Simulation summary

barium zirconate (BaZrO₃) [I4/mcm, #140] (shear strain of +4.5% between the [110] and [001] directions) was studied in DFT (r2SCAN) (remark: without LO-TO splitting), where its ω_max(Γ) equals 795 cm-1. In the lab, unstrained BaZrO3 (cubic perovskite, Pm-3m) shows a highest zone-centre phonon of 516 cm⁻¹ (single crystal, infrared reflectivity with Kramers-Kronig analysis).

CsInO₂ [R3̄m, #166] was studied in PBEsol+D3, where its average electron effective mass equals 0.28 m₀.